Computed values

orthorhombic ordered MoSi0.5Ge0.5 (Pmmm) / PBEsol+DMFT / largest persistent d-electron local moment in the paramagnet 0.159 μ_B / largest instantaneous d-shell moment m_inst 1.749 μ_B / mass enhancement m*/m 1.141
α-calcium fluoride, +1% uniaxial strain along [110] / r2SCAN+D4 (remark: without LO-TO splitting) / highest Γ-point phonon frequency 332 cm^-1; vs expt.: unstrained CaF2 (fluorite, Fm-3m): highest zone-centre phonon 323 cm⁻¹ (single crystal, 300 K, Raman spectroscopy)
tetragonal K2CdGeO4 (I-4) / DD-r2SCANH / calculated min. direct gap 5.784 eV
orthorhombic CaLaCd2Si2 (Imm2) / HSE06 / density of states N(E) averaged over approximately E_F ± 0.4 eV 0.423 states/eV per atom
rhombohedral Cd3Be2S4Se (R3m) / SG4 / electron effective mass m* 0.16 m_0
cubic Au2SnIn (Fm-3m) / PBEsol (remark: without LO-TO splitting) / highest Γ-point phonon frequency 95 cm^-1
zinc-blende mercuric sulfide / PBEsol / V/N 25.4 Å3/atom; vs expt.: volume 25.05 Å³/atom (diffraction)
cubic Ba2RuTlO6 (Fm-3m), on the lattice of Ba2RuAlO6 / PBEsol / highest spin magnetic moment among all atomic sites 1.540 μ_B
HfCr2SiC4 (P3m1) / optPBE-vdW (remark: without LO-TO splitting) / highest Γ-point phonon frequency 695 cm^-1
cubic Ba2GaNbO6 (Fm-3m) / evGW@r2SCAN / calculated min. direct gap 5.574 eV
orthorhombic Ta2VSi2Ge (Cmmm) / HSE03 / density of states N(E) averaged over approximately E_F ± 0.2 eV 0.425 states/eV per atom
trigonal La2CN2O2 (P-3m1) / DD-RSH-CAM / calculated energy band gap 5.99 eV
orthorhombic Ba3SiO (Imma), at 4.5 GPa / MACE-MPA-0+D3(BJ) (machine-learned potential) / V/N 27.8 Å3/atom
GaAl2P3 (Imm2), -2% uniaxial strain along [100] / HLE17 / calculated min. direct gap 2.856 eV
davemaoite (calcium metasilicate) (Pm-3m), +3% biaxial strain in the (110) plane / WC / calculated energy band gap 3.10 eV
tetragonal Ti2Ru4AgAl3 (P4mm) / HSE06 / density of states N(E) averaged over approximately E_F ± 0.2 eV 0.271 states/eV per atom
trigonal NaInZrF6 (P312) / r2SCAN (remark: without LO-TO splitting) / highest Γ-point phonon frequency 564 cm^-1
orthorhombic Rh2CuZn3 (Cmmm), on the lattice of Rh2AgZn3 / SevenNet-l3i5 (machine-learned potential) (remark: without LO-TO splitting) / highest Γ-point phonon frequency 202 cm^-1
α-PbO2 (Pbcn) / LAK (remark: doubtful: it includes the strain energy of another functional's geometry) / E_form -1.01 eV/atom; vs expt.: formation enthalpy -265.77 kJ/mol (α, orthorhombic, 298 K)
tetragonal GaAl2BN4 (I-4), -2% biaxial strain in the (001) plane / PBEsol / calculated energy band gap 3.11 eV
monoclinic MgZn5TeSSe4 (Cm) / PBEsol / electron effective mass m* 0.11 m_0
cubic Cu3AuSn4Sb4 (P-43m) / PBEsol / calculated energy band gap 0.00 eV
orthorhombic ordered Mg0.2Cd0.8S0.4Se0.6 (Imm2) / r2SCAN / E_form -0.94 eV/atom
Mg2Pt3As (R-3m), on the lattice of Mg2Ni3As / SevenNet-0 (machine-learned potential) (remark: without LO-TO splitting) / highest Γ-point phonon frequency 393 cm^-1
orthorhombic VSi (Pnma) / PBEsol (remark: without LO-TO splitting) / highest Γ-point phonon frequency 486 cm^-1
monoclinic ordered Ba2ZnSb1.5P0.5 (Cm) / MACE-MPA-0 (machine-learned potential) (remark: without LO-TO splitting) / highest Γ-point phonon frequency 221 cm^-1
tetragonal Ba2IrZnN (P4/mmm), -2% uniaxial strain along [110] / HSE06 / V/N 25.2 Å3/atom
orthorhombic ordered Sn0.25Si0.75 (Pmn21) / r2SCAN / calculated density 3.602 g/cm3 / mean nearest-neighbour distance 2.406 Å / lattice parameter a 4.038 Å / lattice parameter b 8.101 Å / c-axis lattice parameter 5.719 Å / average nearest-neighbor distance at the 4-coordinate Sn site 2.579 Å
tetragonal YZrBi (P4/nmm) / r2SCAN / density of states N(E) averaged over approximately E_F ± 0.2 eV 0.803 states/eV per atom
cubic PbSi7C8 (F-43m) / HSE06 / calculated min. direct gap 2.312 eV
Ga3BN2P2 (P-4m2) / rev-vdW-DF2 / bulk modulus K 135 GPa
tetragonal ordered Cd0.2Mg0.8S0.2Se0.8 (I-4m2) / r2SCAN / calculated min. direct gap 2.645 eV